Calculated properties

According to PBEsol, B2 MgAg in Pm-3m has an a of 3.282 Å, a crystallographic density D_x of 6.208 g/cm³ and an average distance from each atom to its closest neighbor of 2.842 Å. Measurements on it find a = 3.305 Å (CsCl type (B2)) and a density of 6.033 g/cm³ (beta', single crystal, 300 K).

At the PBEsol level, Rb2KNbO8 in I-42m, tetragonal shows an arithmetic mean of the Voigt and Reuss shear moduli of 13.41 GPa, a modulus of elasticity (Hill average) of 35.37 GPa, a C11 of 77.57 GPa, a C12 of 20.15 GPa and a C13 of 17.05 GPa.

At the PBEsol level, In2GaP3 in Cm, monoclinic shows a crystallographic density D_x of 4.615 g/cm³, an average distance from each atom to its closest neighbor of 2.436 Å, an a of 21.03 Å, a unit cell dimension b of 4.046 Å, a unit-cell parameter c of 7.029 Å and a β (conventional cell) of 109.3 °.

According to r²SCAN+D3(BJ), a nanosheet of Sn2Pb2P2IBr has a theoretical minimum direct band gap of 1.048 eV.

According to LDA, Ca3CTe in Pm-3m, cubic (remark: without LO-TO splitting) has a highest Γ-point phonon frequency of 373 cm⁻¹.

At the PBE level, ZrSn2Si3O12 in P1, triclinic (remark: doubtful: it includes the strain energy of another functional's geometry) shows a formation energy from the elements of -2.32 eV per atom.

At the PBE level, WCoSi4 in P4/mmm shows a density of electronic states g(E) within roughly 0.2 eV on either side of the Fermi level of 0.278 states/eV per atom.

At the optB88-vdW level, AuTlSe2 in I-4m2, tetragonal shows a theoretical bandgap of 0.00 eV.

According to PBE, a nanosheet of Sb2S3 has an ionization potential of 5.89 eV.

According to PBEsol+D3(BJ), Ga3PAsSb in Imm2, orthorhombic ((001)-plane biaxial strain: -0.5%) has a theoretical minimum direct band gap of 0.333 eV.

At the PBE+D3(BJ) level, α-quartz SiO2 in P3121 (+0.75% biaxial strain in the (0001) plane) shows a V/N of 12.3 Å³/atom. As measured, unstrained SiO2 (P3221) has a volume of 12.57 Å³/atom (diffraction).

At the PET-OMat-S (machine-learned potential) level, ZrHf3Si4 in Pm, monoclinic ((001)-plane biaxial strain: -1.2%) shows a strain energy E_s of 4.296 meV atom⁻¹ and a mean in-plane stress σ_∥ (positive = tensile) of -3.264 GPa.

According to GFN1-xTB (tight binding), InGaAlAs3 in P3m1 has an arithmetic mean of the Voigt and Reuss shear moduli of 18.93 GPa, a modulus of elasticity (Hill average) of 51.39 GPa, a C11 of 93.81 GPa, a C12 of 46.28 GPa, a C13 of 41.01 GPa and a C33 of 95.54 GPa.

At the PBEsol level, In4Al2P5Sb in Pm, monoclinic (uniaxially strained by -4.5% along [001], zero transverse strain) shows a theoretical minimum direct band gap of 0.518 eV.

At the HSE06 level, Cd4TeS3 in P-43m, cubic shows a theoretical bandgap of 1.44 eV.

At the PBEsol level, Si5C3Ge2 in Cm (+2.4% uniaxial strain along [001]) shows a density of electronic states g(E) within roughly 0.2 eV on either side of the Fermi level of 0.226 states/eV per atom and an applied uniaxial stress (σ > 0 for tension) of 3.177 GPa.

At the PBE level, K2CaNI in P4/mmm, tetragonal shows a crystallographic density D_x of 2.734 g/cm³, an average distance from each atom to its closest neighbor of 2.836 Å, an a of 5.835 Å, a unit-cell parameter c of 4.623 Å and a mean K-site bond distance (CN = 2) of 2.918 Å.

At the GFN1-xTB (tight binding) level, SnSi4C2Ge3 in Cm (-2% biaxial strain in the (001) plane) shows a density of electronic states g(E) within roughly 0.2 eV on either side of the Fermi level of 0.073 states/eV per atom, a strain energy E_s of 8.143 meV atom⁻¹ and a mean in-plane stress σ_∥ (positive = tensile) of -3.519 GPa.

According to SevenNet-l3i5 (machine-learned potential), Cd3HgS3Se in Pm, monoclinic (uniaxially strained by +3% along [001], zero transverse strain) has a strain energy E_s of 5.411 meV atom⁻¹ and an applied uniaxial stress (σ > 0 for tension) of 2.090 GPa.

According to PBEsol, Ti3VSi4 in Pmmm (+1.2% uniaxial strain along [100]) has a V/N of 13.8 Å³/atom.

At the LDA level, W2Ni in Fm-3m, cubic shows a lowest Γ-point phonon frequency excluding acoustic modes (imaginary reported as negative) of 127.2 cm⁻¹.

At the PBE+D3(BJ) level, Sb2Te3 in R-3m, rhombohedral (+2% biaxial strain in (0001), no Poisson relaxation) shows a theoretical bandgap of 0.00 eV. In experiments on unstrained Sb2Te3 (tetradymite, R-3m), the band gap is 0.3 eV (298 K).

According to PBEsol, Nb2TiVSe8 in C2/m, monoclinic ((001)-plane biaxial strain: +1.5%) has a V/N of 20.9 Å³/atom.

At the r2SCAN level, a nanosheet of Ge2NBr shows a CBM depth below vacuum of 4.18 eV.